Calculations on TaNbO5 (tantalum niobium oxide) in P1, no. 1 (P1 order with 33% unlike pairs) with DFT (PBEsol) (remark: doubtful: the cell may not be fully relaxed) yield a volume of 13.8 Å^3/atom. Calculations on CaPbSn2O6 (calcium lead tin oxide) in Pmm2, no. 25 with DFT (PBEsol) yield a volume of 13.5 Å^3/atom. As measured, WO3 (P4/nmm) has a volume of 13.83 Å³/atom (diffraction). Calculations on tetragonal tungsten trioxide in P4/nmm, no. 129 with WC yield a volume of 13.9 Å^3/atom. Calculations on Ge2PbSn3 in P3m1, no. 156 with DFT (PBE) yield a volume of 33.5 Å^3/atom.